Calculated properties

crystal  symmetry  system  lab value  theory  remark  result
monoclinic ZrO<sub>2</sub>  -  -  a = 5.151, b = 5.212, c = 5.317 Å (high-resolution neutron powder diffraction, on the paper's own axes)  DFT-PBE  -  unit-cell edge length a 5.190 Å; unit-cell parameter b 5.242 Å; c 5.379 Å; angle between the a and c axes 99.68 °
Y<sub>3</sub>Al<sub>5</sub>O<sub>12</sub> garnet  -  structure from r2SCAN relaxation  band gap = 6.6 eV (garnet)  B3LYP  -  calculated minimum vertical gap between the valence and conduction bands 6.64 eV
cubic Eu<sub>3</sub>S<sub>4</sub>  #220  -  optical gap = 1.7 eV (Th3P4 type, optical absorption edge)  r2SCAN0  -  calculated minimum vertical gap between the valence and conduction bands 0.32 eV
orthorhombic Cu<sub>2</sub>CdSiS<sub>4</sub>  #31  -  optical gap = 2.52 eV (at an unstated temperature, by diffuse reflectance spectroscopy)  DFT-HSE06  -  calculated bandgap energy 2.34 eV
B2 CoAl  Pm-3m  -  -  HSEsol  -  elastic modulus C<sub>33</sub> 291 GPa; elastic modulus C<sub>44</sub> 158 GPa; elastic modulus C<sub>66</sub> 158 GPa
beta-Ga<sub>2</sub>Se<sub>3</sub>  -  -  Ga2Se3 (cubic, F-43m): formation enthalpy = -408.8 kJ/mol, or -0.8474 eV/atom (298 K)  DFT-r2SCAN  -  enthalpy of formation -0.70 eV/atom
tetragonal CsAg<sub>5</sub>Te<sub>3</sub>  #136  cell and ions relaxed in r2SCAN+rVV10  -  DD-r2SCANH  without spin–orbit coupling, which may invert its bands  calculated bandgap energy 0.64 eV
type-I clathrate Ba<sub>4</sub>Cu<sub>3</sub>Ge<sub>20</sub>  -  -  Debye temperature = 306 K (clathrate, calorimetric, heat capacity)  PBE+D3  -  speed of sound for longitudinal waves 4.06 km/s; transverse sound velocity v<sub>t</sub> 2.14 km/s; θ<sub>D</sub> 251 K
monoclinic Na<sub>6</sub>Si<sub>3</sub>OS<sub>8</sub>  #14  -  -  DFT-PBEsol  -  cell volume per atom 21.8 Å^3/atom
CaSnSiO5  C2/c  -  a = 6.668 Å (X-ray diffraction, on the paper's own axes)  r2SCAN0  -  unit-cell edge length a 6.660 Å; unit-cell parameter b 8.847 Å; c 7.140 Å; angle between the a and c axes 113.52 °
NaCl-type ThN  -  -  formation enthalpy = -391.2 kJ/mol (298 K)  BEEF-vdW  -  enthalpy of formation -1.52 eV/atom
InAs  -  -  Debye temperature = 249 K (sphalerite, 0 K)  B3LYP  -  θ<sub>D</sub> 249 K
double perovskite Cs<sub>2</sub>NaBiCl<sub>6</sub>  -  -  volume = 31.87 Å³/atom (298 K, diffraction)  rVV10  -  cell volume per atom 31.8 Å^3/atom
KI  Fm-3m  -  formation enthalpy = -327.9 kJ/mol, or -1.699 eV/atom (compiled standard enthalpy)  r2SCANh  -  enthalpy of formation -1.74 eV/atom
B20 MnSi  P213  -  ordered moment = 0.4 μB (cubic B20, for Mn, helimagnetic ordered state)  AM05  -  spin magnetic moment μ<sub>S</sub> on the manganese atom 0.85 μB
rhombohedral SnP<sub>2</sub>S<sub>6</sub>  #146  cell and ions relaxed in r2SCAN+rVV10  -  G0W0 from PBE  -  calculated minimum vertical gap between the valence and conduction bands 2.47 eV
orthorhombic Fe<sub>3</sub>Al<sub>2</sub>Si<sub>4</sub>  #63  -  -  PBE+D3  -  spin magnetic moment μ<sub>S</sub> on the iron atom 0.00 μB
chalcopyrite CuGaTe<sub>2</sub>  #122  -  Young's modulus = 60.4 GPa (chalcopyrite, ultrasound)  BLYP  -  polycrystalline shear modulus G 22.4 GPa; E (polycrystalline average) 56.0 GPa; isotropic Poisson ratio ν 0.252; elastic modulus C<sub>11</sub> 57.6 GPa; elastic modulus C<sub>12</sub> 28.0 GPa; elastic modulus C<sub>13</sub> 27.6 GPa
body-centered orthorhombic BeH<sub>2</sub>  -  -  a = 4.16, b = 9.082, c = 7.707 Å (diffraction, on the paper's own axes)  BEEF-vdW  -  unit-cell edge length a 4.285 Å; unit-cell parameter b 9.219 Å; c 7.755 Å
hexagonal Th<sub>7</sub>Rh<sub>3</sub>  #186  -  -  AM05  -  magnetic moment 0.00 μ_B/atom
LaRu4Sb12  Im-3  -  C11 = 167.6 GPa (single crystal, 77 K, ultrasound)  r2SCANh  -  polycrystalline shear modulus G 59.7 GPa; E (polycrystalline average) 152 GPa; isotropic Poisson ratio ν 0.269; elastic modulus C<sub>11</sub> 221 GPa; elastic modulus C<sub>12</sub> 53.5 GPa; elastic modulus C<sub>13</sub> 53.5 GPa
orthorhombic SmCrO<sub>3</sub>  -  -  -  PBE0  4f moments left out  spin magnetic moment μ<sub>S</sub> on the chromium atom 2.40 μB
hexagonal La<sub>3</sub>CuGeSe<sub>7</sub>  #173  cell and ions relaxed in r2SCAN+rVV10  band gap = 2.0 eV (hexagonal, approximate value)  DFT-HSE06  -  calculated bandgap energy 2.15 eV
HfGeO4  I41/a  -  -  r2SCANh  -  polycrystalline shear modulus G 108 GPa; E (polycrystalline average) 284 GPa; isotropic Poisson ratio ν 0.307; elastic modulus C<sub>11</sub> 456 GPa; elastic modulus C<sub>12</sub> 188 GPa; elastic modulus C<sub>13</sub> 148 GPa
Sr(NO3)2  Pa-3  -  C44 = 14.6 GPa (single crystal, 293 K, ultrasonic)  DFT-r2SCAN  -  elastic modulus C<sub>33</sub> 48.0 GPa; elastic modulus C<sub>44</sub> 19.4 GPa; elastic modulus C<sub>66</sub> 19.4 GPa
NaYbP2S6  P-1  -  -  r2SCAN+D3  -  cell volume per atom 21.8 Å^3/atom
Bi2Ge3O9  P63/m  -  a = 7.006, c = 9.786 Å (diffraction)  r2SCAN+D4  -  unit-cell edge length a 6.971 Å; c 9.833 Å
zinc-blende AlP  F-43m  -  zone-centre TO phonon = 439.4 cm⁻¹ (zincblende, single crystal)  PBE+D3  without LO-TO splitting  top zone-centre optical mode 442 cm-1
rock-salt LiBr  Fm-3m  -  shear modulus = 14.7 GPa (rock salt, 300 K, Hill average of single-crystal elastic constants, ultrasonic pulse), Young's modulus = 37.67 GPa (NaCl structure, polycrystal, 298 K, Voigt-Reuss-Hill average of single-crystal constants, from single-crystal elastic constants), Poisson's ratio = 0.259 (rock salt, 300 K, Hill average of single-crystal elastic constants, ultrasonic pulse), C11 = 39.4 GPa (single crystal, 298 K), C12 = 18.8 GPa (rock salt, single crystal)  PBE+D3  -  polycrystalline shear modulus G 21.1 GPa; E (polycrystalline average) 51.7 GPa; isotropic Poisson ratio ν 0.222; elastic modulus C<sub>11</sub> 57.4 GPa; elastic modulus C<sub>12</sub> 17.7 GPa; elastic modulus C<sub>13</sub> 17.7 GPa
NaNO2  Imm2  -  -  r2SCANh  the highest polar mode's  ω<sub>TO</sub>(Γ) 1404 cm-1
CsLu7Se11  Cmce  -  a = 15.849, b = 13.858, c = 19.509 Å (293 K, diffraction, on the paper's own axes)  HSE06+D3  -  unit-cell edge length a 15.702 Å; unit-cell parameter b 13.717 Å; c 19.290 Å
NbFeSb  F-43m  -  -  PBE+D3  -  spin magnetic moment μ<sub>S</sub> on the niobium atom 0.00 μB; spin magnetic moment μ<sub>S</sub> on the iron atom 0.00 μB